At the r2SCAN meta-GGA level, NbV3O8 [Cmmm] (remark: doubtful: it includes the strain energy of another functional's geometry) shows a formation enthalpy of -2.69 eV/atom.
According to r²SCAN+rVV10, SnMoSSe3 [P3m1] has a calculated band-gap energy of 0.00 eV.
According to WC, tetragonal Cd₂MgSe₄Zn [I4̄] has an effective mass of electrons of 0.10 m_e.
According to rVV10, rhombohedral ordered Si₀.₆Ge₀.₄ [R3̄m] has an average volume per atom of 17.9 Å^3/atom.
According to HSE06 hybrid DFT, trigonal BrCrLiP [P3m1] (+4.5% isotropic strain within the (0001) plane) has a maximum spin magnetic moment on a single atom of 3.338 Bohr magnetons.
According to DFT-LDA, hexagonal HfMo₃S₈ [P6̄m2] has an electronic density of states near the Fermi level (within about 0.4 eV) of 0.103 states/eV per atom.
At the r2SCAN meta-GGA level, tetragonal CGeSi₂ [I4̄2d] shows an effective mass of electrons of 0.25 m_e.
At the DFT (PBEsol) level, IrNiCuAl [P4mm] shows a formation enthalpy of -0.19 eV/atom.
Experimentally, unstrained BP (F-43m) has a volume of 11.77 Å³/atom (diffraction). At the DFT (PBEsol) level, zinc-blende BP [F4̄3m] (-1.5% axial strain in the [111] direction) shows an average volume per atom of 11.4 Å^3/atom.
At the PET-OMat-S+D3(BJ) (machine-learned potential) level, tetragonal AuGaGeSe₄ [I4̄] shows a shear modulus (VRH average) of 20.81 GPa, an E_Hill of 53.37 GPa, an elastic tensor component C11 of 57.38 GPa, an elastic tensor component C12 of 30.82 GPa, an elastic tensor component C13 of 33.07 GPa and an elastic tensor component C33 of 59.74 GPa.
At the DFT (PBEsol) level, a 2D sheet of GeSb₄Se₄SnTe₄ shows a formation enthalpy of -0.16 eV/atom.
According to optB88-vdW, tetragonal O₆PbSrTi₂ [P4/mmm] (remark: doubtful) has an effective mass of electrons of 0.62 m_e.
At the MACE-MPA-0 (machine-learned potential) level, cubic ordered Al₀.₇₅In₀.₂₅ [Pm3̄m] ((111) plane strained biaxially by +1.5%, remaining dimensions unchanged) shows an energy relative to the unstrained structure of 2.769 meV atom⁻¹ and a mean in-plane stress (negative in compression) of 1.481 GPa.
According to PBEsol+D3(BJ), zinc-blende AlP [F4̄3m] (-0.8% isotropic strain within the (001) plane) has a directional harmonic mean hole mass ⟨1/mh*⟩⁻¹ of 0.373 m_e, an energy relative to the unstrained structure of 1.067 meV atom⁻¹ and a mean in-plane stress (negative in compression) of -1.036 GPa.
At the DFT (PBEsol) level, rhombohedral ordered GaAs₀.₂₅Sb₀.₇₅ [R3m] shows a lattice parameter a of 4.252 angstrom, a unit-cell edge length c of 83.06 angstrom, a crystallographic density Dx of 5.508 g cm⁻³ and an average nearest-neighbor distance ⟨dNN⟩ of 2.571 angstrom.
When O3SrZr (Pnma) is measured, the formation enthalpy is -1767.3 kJ/mol (298 K). According to DFT (PBE), orthorhombic O₃SrZr [Cmcm] (remark: doubtful: it includes the strain energy of another functional's geometry) has a formation enthalpy of -3.25 eV/atom.
According to PBE+D3(BJ), monoclinic SSb₂Te₂ [C2/m] (sheared by +2.25% between the [010] and [100] axes) has an average nearest-neighbor distance ⟨dNN⟩ of 2.816 angstrom, a min. Sb–1NN distance of 2.641 angstrom and a distance from Sb to its farthest first-shell neighbor of 3.162 angstrom.
According to DFT (PBE), trigonal MoNbW [P3m1] (-3% isotropic strain within the (0001) plane) has a mean Fermi velocity ⟨vF⟩ of 7.546 10⁵ m/s.
According to PBEsol+D3(BJ), rhombohedral LiNO₃ [R3̄c] (+0.5% axial strain in the [112̄0] direction) has a calculated smallest direct gap of 3.410 eV.
At the DFT (PBEsol) level, Pb2GeS3 [P-3m1] (+1.2% biaxial strain in the (0001) plane) shows a strain perpendicular to the (0001) plane of -1.159 %.
According to r2SCAN meta-GGA, InAgTe2 [P-421m] (+4.5% biaxial strain in the (100) plane, other dimensions held) has an energy relative to the unstrained structure of 30.95 meV atom⁻¹ and a mean in-plane stress (negative in compression) of 3.374 GPa.
At the DFT (PBEsol) level, cubic BaO₆SrTa₂ [Fm3̄m] (remark: without LO-TO splitting) shows a top zone-centre optical mode of 766 cm^-1.
At the vdW-DF level, MoC [P63/mmc] (on the lattice of MoN) (remark: doubtful: the average over energy may be far from the value at the Fermi level itself, and can even change the other way) shows an electronic density of states near the Fermi level (within about 0.4 eV) of 0.353 states/eV per atom.
At the DFT (PBE) level, La5LuO9 [P3m1] (remark: doubtful) shows a directional harmonic mean hole mass ⟨1/mh*⟩⁻¹ of 5.157 m_e.